Relaxed structures from a DFT study of Mg on Mo's site in MoS2 (R3m)

They can include metastable forms and reference structures, such as a clean host or a free molecule. Learned potentials proposed many of the starting structures, and made any amorphous part.

A periodic cell (MgMo15S32, net moment 2 μB), relaxed in DD-RSH-CAM:
48
Lattice="6.3508 -3.6667 -6.1949 0 7.3333 -6.1949 6.3508 3.6667 6.1949" pbc="T T T"
S 6.354 -1.685 -7.74
S 4.76 0.969 -7.743
S 7.948 0.969 -7.743
S 3.207 3.644 -7.745
S 9.501 3.644 -7.745
S 6.354 3.673 -7.748
S 1.7 6.354 -7.747
S 4.804 6.405 -7.746
S 7.904 6.405 -7.746
S 11.01 6.356 -7.749
Mo 4.776 -0.83 -6.197
Mo 7.932 -0.829 -6.197
Mo 3.176 1.835 -6.197
Mo 6.354 1.862 -6.198
Mo 1.656 4.545 -6.198
Mo 11.053 4.546 -6.2
Mo 4.784 4.578 -6.201
Mo 7.925 4.578 -6.201
Mg 0.004 7.332 -6.186
Mo 3.249 7.286 -6.199
Mo 9.461 7.286 -6.202
S 6.354 -1.684 -4.652
S 7.95 0.971 -4.65
S 3.211 3.644 -4.651
S 9.498 3.645 -4.652
S 6.355 3.677 -4.653
S 4.806 6.404 -4.651
S 7.905 6.404 -4.652
S 4.759 0.971 -4.65
S 11.001 6.35 -4.643
S 1.708 6.35 -4.643
S 3.153 1.824 -1.522
S 6.353 1.839 -1.54
S 9.553 1.825 -1.523
S 4.771 4.577 -1.538
S 7.936 4.577 -1.538
S 6.354 7.347 -1.524
Mo 6.354 0.007 -0.004
Mo 4.761 2.744 -0.001
Mo 7.947 2.745 -0.001
Mo 3.182 5.502 -0.003
Mo 6.354 5.497 -0.001
S 3.154 1.823 1.517
S 6.354 1.838 1.537
S 9.554 1.822 1.515
S 4.772 4.577 1.537
S 7.937 4.577 1.537
S 6.354 7.351 1.516

A periodic cell (MgMo15S32, charge -1, net moment 1 μB), relaxed in DD-RSH-CAM:
48
Lattice="6.3508 -3.6667 -6.1949 0 7.3333 -6.1949 6.3508 3.6667 6.1949" pbc="T T T"
S 6.354 3.669 -7.75
S 6.354 -1.687 -7.75
S 4.762 0.966 -7.745
S 7.946 0.966 -7.745
S 3.203 3.649 -7.74
S 9.505 3.649 -7.74
S 1.687 6.365 -7.744
S 4.801 6.402 -7.744
S 7.906 6.402 -7.744
S 11.022 6.365 -7.745
Mg 6.354 -3.658 -6.191
Mo 4.769 -0.83 -6.198
Mo 7.94 -0.831 -6.197
Mo 3.18 1.836 -6.199
Mo 6.354 1.861 -6.201
Mo 1.642 4.547 -6.198
Mo 11.068 4.547 -6.2
Mo 4.789 4.574 -6.2
Mo 7.92 4.574 -6.201
Mo 3.244 7.284 -6.196
Mo 9.465 7.283 -6.198
S 4.763 0.969 -4.651
S 7.946 0.969 -4.652
S 3.207 3.648 -4.656
S 9.503 3.648 -4.657
S 6.355 3.67 -4.653
S 4.804 6.399 -4.65
S 7.906 6.398 -4.65
S 6.354 -1.685 -4.644
S 1.691 6.36 -4.646
S 11.017 6.36 -4.646
S 3.153 1.83 -1.516
S 6.354 1.832 -1.54
S 9.555 1.83 -1.517
S 4.77 4.575 -1.538
S 7.938 4.575 -1.538
S 6.354 7.341 -1.526
Mo 6.354 0.003 -0.002
Mo 4.769 2.744 0
Mo 7.94 2.745 0
Mo 3.178 5.502 -0.004
Mo 6.355 5.496 -0.002
S 3.152 1.829 1.514
S 6.355 1.832 1.54
S 9.557 1.829 1.512
S 4.77 4.577 1.536
S 7.939 4.576 1.536
S 6.354 7.343 1.517

A periodic cell (MgMo15S32, charge -2), relaxed in DD-RSH-CAM:
48
Lattice="6.3508 -3.6667 -6.1949 0 7.3333 -6.1949 6.3508 3.6667 6.1949" pbc="T T T"
S 6.354 3.674 -7.752
S 6.354 -1.685 -7.73
S 4.766 0.968 -7.748
S 7.943 0.968 -7.747
S 3.206 3.647 -7.743
S 9.502 3.647 -7.743
S 1.694 6.35 -7.734
S 4.798 6.408 -7.737
S 7.91 6.408 -7.737
S 11.016 6.351 -7.737
Mo 4.772 -0.831 -6.198
Mo 7.936 -0.832 -6.197
Mo 3.19 1.839 -6.198
Mo 9.519 1.839 -6.198
Mo 6.354 1.865 -6.201
Mo 1.644 4.539 -6.198
Mo 11.065 4.54 -6.199
Mo 4.787 4.573 -6.202
Mo 7.922 4.573 -6.202
Mg 0.004 7.325 -6.192
Mo 3.24 7.297 -6.196
Mo 9.469 7.297 -6.199
S 6.354 -1.683 -4.661
S 3.211 3.646 -4.655
S 9.498 3.648 -4.655
S 6.355 3.677 -4.653
S 1.698 6.349 -4.657
S 11.012 6.35 -4.658
S 4.801 6.404 -4.659
S 7.91 6.405 -4.66
S 4.767 0.97 -4.648
S 7.942 0.971 -4.648
S 3.152 1.822 -1.519
S 6.353 1.838 -1.531
S 9.554 1.824 -1.52
S 4.766 4.58 -1.531
S 7.942 4.581 -1.532
S 6.354 7.345 -1.524
Mo 6.355 -0.001 -0.003
Mo 4.757 2.744 0.001
Mo 7.951 2.745 0
Mo 6.354 5.498 0
S 3.152 1.822 1.517
S 6.355 1.837 1.531
S 9.556 1.821 1.515
S 4.765 4.581 1.533
S 7.944 4.581 1.533
S 6.354 7.349 1.516

A periodic cell (MgMo15S32, charge -3, net moment 1 μB), relaxed in DD-RSH-CAM:
48
Lattice="6.3508 -3.6667 -6.1949 0 7.3333 -6.1949 6.3508 3.6667 6.1949" pbc="T T T"
S 6.354 -1.708 -7.732
S 4.769 0.961 -7.75
S 7.94 0.962 -7.749
S 3.205 3.654 -7.747
S 6.354 3.673 -7.747
S 9.503 3.655 -7.747
S 1.672 6.361 -7.737
S 4.792 6.406 -7.739
S 7.917 6.407 -7.739
S 11.037 6.362 -7.739
Mo 4.763 -0.833 -6.198
Mo 7.944 -0.832 -6.198
Mo 3.2 1.847 -6.2
Mo 9.51 1.847 -6.199
Mo 6.354 1.859 -6.202
Mo 1.642 4.525 -6.197
Mo 11.067 4.526 -6.197
Mo 4.782 4.575 -6.202
Mo 7.927 4.576 -6.201
Mg 0.004 7.322 -6.191
Mo 3.245 7.307 -6.196
Mo 6.355 7.321 -6.198
Mo 9.465 7.309 -6.197
S 6.354 -1.705 -4.66
S 3.21 3.651 -4.65
S 6.355 3.674 -4.658
S 1.679 6.357 -4.651
S 4.795 6.403 -4.656
S 7.916 6.404 -4.656
S 11.031 6.359 -4.651
S 4.77 0.965 -4.648
S 7.939 0.965 -4.648
S 9.499 3.652 -4.65
S 3.156 1.825 -1.519
S 6.353 1.833 -1.526
S 9.55 1.825 -1.52
S 4.761 4.585 -1.529
S 7.946 4.586 -1.53
S 6.354 7.344 -1.521
Mo 4.756 2.747 0
Mo 7.951 2.748 -0.001
Mo 6.354 5.499 0
S 3.155 1.824 1.515
S 6.354 1.833 1.526
S 9.552 1.824 1.514
S 4.76 4.585 1.529
S 7.949 4.585 1.529
S 6.354 7.346 1.515

A periodic cell (MgMo15S32, charge -4), relaxed in DD-RSH-CAM:
48
Lattice="6.3508 -3.6667 -6.1949 0 7.3333 -6.1949 6.3508 3.6667 6.1949" pbc="T T T"
S 6.351 -1.74 -7.756
S 4.769 0.943 -7.764
S 7.933 0.943 -7.764
S 3.205 3.654 -7.763
S 6.351 3.666 -7.761
S 9.497 3.655 -7.762
S 4.786 6.403 -7.755
S 7.917 6.403 -7.754
S 1.66 6.372 -7.743
S 11.043 6.373 -7.744
Mo 4.738 -0.848 -6.211
Mo 7.964 -0.847 -6.211
Mo 3.204 1.845 -6.216
Mo 6.351 1.846 -6.218
Mo 9.499 1.846 -6.215
Mo 1.646 4.523 -6.211
Mo 11.057 4.524 -6.211
Mo 4.78 4.572 -6.216
Mo 7.924 4.572 -6.215
Mo 3.251 7.319 -6.208
Mo 6.352 7.308 -6.211
Mo 9.453 7.32 -6.207
S 6.351 -1.731 -4.661
S 4.77 0.948 -4.665
S 7.933 0.949 -4.665
S 3.21 3.649 -4.665
S 9.493 3.649 -4.664
S 6.351 3.664 -4.675
S 1.67 6.364 -4.665
S 4.791 6.398 -4.667
S 7.913 6.399 -4.666
S 11.034 6.364 -4.665
S 3.166 1.825 -1.532
S 6.35 1.826 -1.54
S 9.535 1.825 -1.532
S 4.757 4.587 -1.544
S 7.944 4.587 -1.544
S 6.35 7.35 -1.532
Mg 0.002 0.002 -0.003
Mo 4.759 2.749 -0.015
Mo 7.943 2.749 -0.015
Mo 6.351 5.503 -0.016
S 3.165 1.826 1.502
S 6.351 1.827 1.512
S 9.537 1.826 1.501
S 4.755 4.588 1.512
S 7.947 4.588 1.512
S 6.351 7.35 1.497

A periodic cell (MgMo15S32, charge +2), relaxed in DD-RSH-CAM:
48
Lattice="6.3508 -3.6667 -6.1949 0 7.3333 -6.1949 6.3508 3.6667 6.1949" pbc="T T T"
S 6.365 -1.676 -7.757
S 1.723 6.364 -7.756
S 4.823 6.409 -7.752
S 7.907 6.41 -7.752
S 11.01 6.367 -7.758
S 4.764 0.972 -7.732
S 7.966 0.972 -7.733
S 3.216 3.649 -7.733
S 9.514 3.649 -7.734
S 6.364 3.676 -7.743
Mo 4.787 -0.833 -6.194
Mo 7.945 -0.832 -6.194
Mo 6.365 1.863 -6.192
Mo 1.668 4.57 -6.195
Mo 4.797 4.588 -6.195
Mo 7.934 4.587 -6.196
Mo 11.063 4.57 -6.198
Mo 3.268 7.286 -6.2
Mo 9.464 7.286 -6.203
S 4.762 0.971 -4.652
S 7.969 0.971 -4.653
S 3.217 3.649 -4.654
S 9.515 3.649 -4.656
S 6.366 -1.686 -4.64
S 6.366 3.68 -4.646
S 1.729 6.361 -4.635
S 4.823 6.411 -4.638
S 7.91 6.411 -4.64
S 11.002 6.36 -4.637
S 3.172 1.833 -1.525
S 6.365 1.844 -1.546
S 9.558 1.834 -1.526
S 4.79 4.579 -1.544
S 7.94 4.58 -1.543
S 6.366 7.356 -1.527
Mg 0.015 0.025 0.001
Mo 6.365 0.018 0
Mo 4.778 2.749 -0.001
Mo 7.953 2.749 -0.001
Mo 3.21 5.502 0
Mo 6.366 5.512 -0.001
Mo 9.521 5.502 0.002
S 3.174 1.831 1.521
S 6.366 1.844 1.546
S 9.558 1.83 1.52
S 4.793 4.579 1.545
S 7.938 4.579 1.545
S 6.364 7.359 1.522

A periodic cell (MgMo15S32, charge -2, net moment 2 μB), relaxed in DD-RSH-CAM:
48
Lattice="6.3508 -3.6667 -6.1949 0 7.3333 -6.1949 6.3508 3.6667 6.1949" pbc="T T T"
Mg 6.354 3.667 -12.383
S 6.353 -1.7 -7.744
S 4.765 0.973 -7.748
S 7.944 0.972 -7.747
S 3.189 3.66 -7.743
S 6.354 3.676 -7.746
S 9.519 3.66 -7.743
S 1.671 6.374 -7.743
S 4.796 6.402 -7.743
S 7.911 6.401 -7.743
S 11.037 6.375 -7.744
Mo 4.769 -0.816 -6.198
Mo 7.942 -0.818 -6.198
Mo 3.185 1.848 -6.2
Mo 9.525 1.848 -6.2
Mo 6.355 1.864 -6.201
Mo 4.78 4.578 -6.201
Mo 7.929 4.578 -6.201
Mo 3.236 7.277 -6.196
Mo 9.471 7.275 -6.197
S 3.193 3.657 -4.654
S 6.354 3.676 -4.658
S 9.516 3.657 -4.654
S 4.798 6.399 -4.653
S 7.909 6.398 -4.652
S 6.353 -1.693 -4.647
S 4.765 0.976 -4.65
S 7.945 0.975 -4.65
S 1.677 6.369 -4.646
S 11.031 6.369 -4.645
S 3.151 1.821 -1.513
S 6.354 1.832 -1.536
S 9.558 1.821 -1.512
S 4.764 4.575 -1.534
S 7.945 4.575 -1.534
S 6.353 7.323 -1.534
Mo 6.355 -0.001 -0.003
Mo 4.764 2.742 -0.001
Mo 7.945 2.742 -0.001
Mo 6.355 5.489 -0.001
Mo 4.75 8.193 -0.003
Mo 7.96 8.194 -0.003
S 3.15 1.821 1.509
S 6.355 1.832 1.535
S 9.561 1.82 1.507
S 4.763 4.575 1.533
S 7.947 4.575 1.532
S 6.354 7.324 1.526

A periodic cell (MgMo15S32), relaxed in DD-RSH-CAM:
48
Lattice="6.3508 -3.6667 -6.1949 0 7.3333 -6.1949 6.3508 3.6667 6.1949" pbc="T T T"
S 6.342 -1.662 -7.764
S 4.758 0.988 -7.757
S 7.954 0.967 -7.754
S 6.347 3.67 -7.765
S 1.665 6.371 -7.757
S 7.889 6.39 -7.764
S 11 6.365 -7.764
S 4.787 6.408 -7.75
Mo 4.795 -0.801 -6.211
Mo 7.95 -0.834 -6.211
Mo 6.354 1.865 -6.213
Mo 4.776 4.572 -6.215
Mo 7.915 4.571 -6.215
Mo 9.461 7.225 -6.212
Mo 3.198 7.271 -6.21
S 6.343 -1.656 -4.654
S 4.757 0.99 -4.665
S 7.955 0.97 -4.668
S 9.518 3.649 -4.679
S 3.183 3.655 -4.674
S 6.348 3.673 -4.665
S 1.666 6.368 -4.665
S 4.789 6.405 -4.674
S 7.888 6.386 -4.66
S 10.995 6.358 -4.657
S 6.364 1.829 -1.562
S 4.777 4.559 -1.552
S 7.946 4.558 -1.554
S 3.169 7.314 -1.551
S 6.348 7.306 -1.558
S 9.531 7.321 -1.556
S 3.153 1.834 -1.535
S 9.579 1.809 -1.518
Mo 6.354 0.012 -0.017
Mg 12.683 0.018 -0.007
Mo 4.779 2.728 -0.015
Mo 7.946 2.731 -0.013
Mo 3.188 5.499 -0.017
Mo 6.364 5.479 -0.016
Mo 9.52 5.506 -0.017
Mo 4.769 8.193 -0.02
Mo 7.946 8.221 -0.019
S 3.152 1.834 1.504
S 6.364 1.829 1.535
S 9.579 1.808 1.489
S 4.777 4.56 1.523
S 7.946 4.56 1.526
S 6.347 7.309 1.519

A periodic cell (MgMo15S32, charge -1, net moment 3 μB), relaxed in DD-RSH-CAM:
48
Lattice="6.3508 -3.6667 -6.1949 0 7.3333 -6.1949 6.3508 3.6667 6.1949" pbc="T T T"
Mg 6.355 3.669 -12.381
S 6.354 -1.714 -7.749
S 4.763 0.959 -7.745
S 7.944 0.959 -7.745
S 3.21 3.649 -7.748
S 9.498 3.649 -7.747
S 6.354 3.669 -7.746
S 1.683 6.366 -7.747
S 4.799 6.404 -7.747
S 7.91 6.404 -7.746
S 11.026 6.366 -7.747
Mo 4.765 -0.837 -6.198
Mo 7.944 -0.837 -6.198
Mo 3.182 1.838 -6.199
Mo 6.354 1.855 -6.201
Mo 1.662 4.545 -6.197
Mo 11.047 4.545 -6.198
Mo 4.784 4.577 -6.2
Mo 7.925 4.577 -6.2
Mo 3.252 7.296 -6.197
Mo 9.458 7.296 -6.198
S 4.763 0.961 -4.652
S 7.946 0.961 -4.652
S 6.354 3.67 -4.656
S 6.355 -1.711 -4.646
S 3.213 3.646 -4.649
S 9.496 3.646 -4.649
S 1.692 6.358 -4.639
S 4.802 6.402 -4.648
S 7.908 6.402 -4.648
S 11.016 6.358 -4.639
S 3.161 1.83 -1.52
S 6.354 1.833 -1.537
S 9.546 1.831 -1.52
S 4.77 4.582 -1.538
S 7.937 4.583 -1.538
S 6.354 7.355 -1.519
Mo 6.354 -0.002 -0.003
Mo 4.768 2.75 -0.002
Mo 7.941 2.751 -0.002
Mo 3.176 5.505 -0.005
Mo 6.354 5.502 -0.002
S 3.161 1.83 1.514
S 6.354 1.833 1.534
S 9.548 1.83 1.513
S 4.77 4.583 1.535
S 7.939 4.583 1.535
S 6.354 7.357 1.512
